Computed values

* GeSiC<sub>2</sub> (P-4m2, No. 115), temperature: 300: r2SCAN+rVV10 r2SCAN Boltzmann-transport lattice thermal conductivity κ<sub>l</sub> along the best-conducting direction at 300 K 259.76 W/m·K, κ<sub>L</sub> (avg., isotopically pure, 300 K, r2SCAN-BTE) 371.24 W/m·K, r2SCAN BTE 4ph share of heat-carrying phonon scattering at T = 300 K 1.0 %, phonon MFP at 50% of cumulative κ<sub>L</sub> at 300 K from the Boltzmann transport equation with r2SCAN 709.0 nm, aa component of the lattice thermal conductivity tensor at 300 K (BTE with r2SCAN force constants) 259.76 W/m·K, κ<sub>L</sub> along b at 300 K (r2SCAN, phonon BTE) 259.76 W/m·K
* Sb<sub>3</sub>BO<sub>6</sub> (P2<sub>1</sub>, No. 4): HSE06 calculated lowest direct bandgap 4.42 eV, calculated band-gap energy (incl. SOC) 4.39 eV, crystallographic density D<sub>x</sub> 3.54 g cm⁻³, energy above the convex hull of competing phases 32 meV atom⁻¹
* Ba2CuTeO6 (Cmc21): r2SCAN+U energy above the convex hull of competing phases -22 meV atom⁻¹
* CuCo<sub>4</sub>InSe<sub>8</sub> (F-43m, No. 216): r2SCAN incompressibility 93 GPa
* SiCH3 (P-3): r2SCAN+rVV10 cell volume per atom 10.0 Å3/atom
* Cu2NiGeO4 (P2/m), temperature: 300: r2SCAN+U (remark: without scattering by spins) maximum directional κ<sub>L</sub> at 300 K from the r2SCAN+U phonon Boltzmann transport equation 40.09 W/m·K, directionally averaged isotopically pure lattice thermal conductivity κ<sub>lat</sub> at 300 K from the Boltzmann transport equation with r²SCAN+U 26.27 W/m·K, lattice thermal conductivity along the a axis at 300 K from the Boltzmann transport equation with r2SCAN+U 16.87 W/m·K, b-axis κ<sub>L</sub> at 300 K from the phonon BTE with r2SCAN+U 19.80 W/m·K, κ<sub>L</sub> along c at 300 K (r2SCAN+U, phonon BTE) 37.73 W/m·K
* C1b MnPtSn: r2SCAN energy width ΔE of the transparent range above the lowest plasmon resonance 0.00 eV, spectral width of the hyperbolic region 0.00 eV, C*<sub>ab</sub> 13, CIE L* 63, CIELAB red–green component -6, CIELAB b* -11
* Cu<sub>2</sub>In<sub>3</sub>Al (P4/nmm, No. 129): r2SCAN E<sub>f</sub> -0.08 eV atom⁻¹
* Ca<sub>2</sub>SnO<sub>4</sub> (P-62m, No. 189): r2SCAN, harmonic lowest zone-centre optical mode frequency calculated with r2SCAN (negative if imaginary) 95 cm^-1, highest q = 0 phonon frequency from the analytic part of the r2SCAN dynamical matrix 655 cm^-1, lowest cell-doubling phonon frequency (r2SCAN, negative if imaginary) 64 cm^-1, phonon ω<sub>min</sub> (r2SCAN, negative if imaginary, else 0) 0 cm^-1, maximum phonon frequency (r2SCAN) 670 cm^-1, centre of gravity of the r²SCAN vibrational density of states 325 cm^-1
* Cr2Nb8Mo4O7 (P4/mmm): r2SCAN rigidity modulus 113 GPa, Young's modulus 295 GPa
* N1 Pr1 Rh2 Sb1 (Cmcm): r2SCAN median-to-maximum ratio of the plasma frequencies along the three principal axes 0.98, solar absorptivity of a planar surface 48 %, visible light transmission (VLT) at 10 nm film thickness 29 %, negative of the ratio of the real to the imaginary part of the permittivity at 800 nm 0.00, optical reflectance for 800 nm light 52 %, polarization contrast in reflectance at 800 nm 12 points
* bismuthinite (Bi<sub>2</sub>S<sub>3</sub>) (Pnma, No. 62): r2SCAN+rVV10 crystallographic density D<sub>x</sub> 6.81 g cm⁻³, energy above the convex hull of competing phases -83 meV atom⁻¹, cohesive energy E<sub>c</sub> 3.30 eV atom⁻¹ [measured: density = 6.78 g/cm³ (bismuthinite), cohesive energy = 1393.7 kJ/mol, or 2.8889 eV per atom (298 K, enthalpy of atomisation at 298.15 K)]
* TlMg<sub>2</sub>SbO<sub>6</sub> (R-3, No. 148): AMSET (on r2SCAN's bands) electron mobility (μ<sub>e</sub>) in the PD 167.6 cm²/(V s), hole mobility in the photodiode 4.4 cm²/(V s)
* La<sub>4</sub>YbSi<sub>3</sub>O<sub>13</sub> (P6<sub>3</sub>, No. 173): r2SCAN crystallographic density D<sub>x</sub> 5.86 g cm⁻³, energy above the convex hull of competing phases -29 meV atom⁻¹, cohesive energy E<sub>c</sub> 6.82 eV atom⁻¹
* ScInS<sub>2</sub> (P6<sub>3</sub>/mmc, No. 194): HSE06 net spin moment 0.00 Bohr magnetons per atom
* NaSr<sub>3</sub>Bi<sub>3</sub>WO<sub>12</sub> (P1, No. 1): r2SCAN net spin moment 0.00 Bohr magnetons per atom
* Ni<sub>3</sub>CoO<sub>4</sub> (Pm-3m, No. 221): r2SCAN+U rigidity modulus 100 GPa, Young's modulus 260 GPa
* Y<sub>4</sub>ZrRuRhN (C2, No. 5): r2SCAN cell volume per atom 21.4 Å3/atom
* PrNi<sub>4</sub>B (P6/mmm, No. 191): r2SCAN (remark: 4f levels left out) calculated energy band gap 0.00 eV
* PdBe<sub>2</sub> (P6<sub>3</sub>/mmc, No. 194), spin-orbit: if heavy: isotropic Eliashberg theory in r2SCAN superconducting critical temperature T<sub>c</sub> (isotropic Migdal–Eliashberg, r2SCAN, with any spin–orbit coupling correction) 0.2 K
* Ba<sub>3</sub>Ti<sub>2</sub>O<sub>7</sub>(100) surface (Fmm2, No. 42): r2SCAN ionization potential 3.38 eV
* Co3NiSi4 (R3): r2SCAN spectral width of the hyperbolic region 0.01 eV, C*<sub>ab</sub> 4, CIE L* 73, CIELAB red–green component -3, CIELAB b* 3, smallest eigenvalue of the plasma frequency tensor 2.51 eV
* B2P2H7F3 (P1), (01-1) surface: r2SCAN+rVV10 surface energy 0.13 J/m²
* BiNbO4 (Pnna): MPB, on r2SCAN with the gap of HSE06 minimum waveguide pitch (two guides, λ = 450 nm) 567 nm
* Hf<sub>4</sub>TaNbAl<sub>2</sub> (Amm2, No. 38): r2SCAN incompressibility 130 GPa
* CsNi<sub>2</sub>CoO<sub>6</sub> (P-31m, No. 162): r2SCAN+U+rVV10 rigidity modulus 35 GPa, Young's modulus 92 GPa
* Ga<sub>4</sub>Si<sub>2</sub>As<sub>2</sub>TeSe<sub>3</sub> (P3m1, No. 156): r2SCAN electronic dielectric permittivity ε<sub>el</sub> (r2SCAN meta-GGA) 8.58
* YTa<sub>2</sub>C<sub>3</sub> (P-3m1, No. 164): r2SCAN net spin moment 0.00 Bohr magnetons per atom
* Ti<sub>3</sub>WO<sub>8</sub> (P2/m, No. 10): r2SCAN+U cell volume per atom 10.7 Å3/atom
* KZnInSbAs (Pnma, No. 62): HSE06+D3 calculated energy band gap 0.46 eV
* NaErO<sub>2</sub> (C2/c, No. 15): r2SCAN cell volume per atom 13.1 Å3/atom [measured: volume = 13.46 Å³/atom (diffraction)]
* BeSi<sub>7</sub>B<sub>55</sub>As<sub>7</sub>(001) surface (P1, No. 1): r2SCAN+rVV10 (remark: may be polar) surface energy 2.77 J/m²